Computed values

* monoclinic GeSi2N4 (space group P21/m, No. 11), (010) slab, 4.4-Å-thick slab: HSE06@PBE theoretical smallest direct gap 2.023 eV
* CaCuP (space group P63/mmc), S substituting for P, 1 in 8: SevenNet-0 (machine-learned potential) substitution energy E_sub -0.56 eV
* Ti2C (space group Fd-3m), (001) surface, 4.3 Å film: PBE electron work function 3.75 eV
* intermetallic NaYAgIn, (110) film, ≈8 Å thick, In → Zn substitution at the outermost In sites: LDA density of states within about 0.2 eV of the Fermi energy 0.857 states/eV per atom
* hexagonal calcium gold arsenide (CaAuAs) (space group P63/mmc, No. 194), La_{Ca}, with 12.5% lanthanum: mBJ (remark: doubtful) total spin moment ms of the cell 0.000 μ_B, maximum spin magnetic moment on a single atom 0.000 μ_B
* stolzite (PbWO4): PBE0@PBE theoretical band gap Eg 5.04 eV; vs lab value: optical gap = 4.2 eV (room-temperature reflectance maximum)
* cubic ordered CdSe0.25S0.75 (space group P-43m, No. 215): PBEsol (remark: doubtful) static dielectric constant ε0 10.8
* CuPt-ordered Ga0.5Al0.5As, (11-20) slab, 4.0-Å-thick slab: LDA electron affinity (EA) 3.97 eV